First-principles data

When triclinic Br4C4S3 (space group P-1, triclinic) (at 3 GPa) is calculated with TASK, the calculated band gap is 1.73 eV. We ran PBEsol+DMFT on monoclinic nickel gallium sulfide (NiGa2S4) (space group C2/m, monoclinic) and found that its calculated band gap is 0.00 eV. In experiments on NiGa2S4 (P-3m1), the band gap is 1.6 eV (0 K, indirect absorption edge against temperature).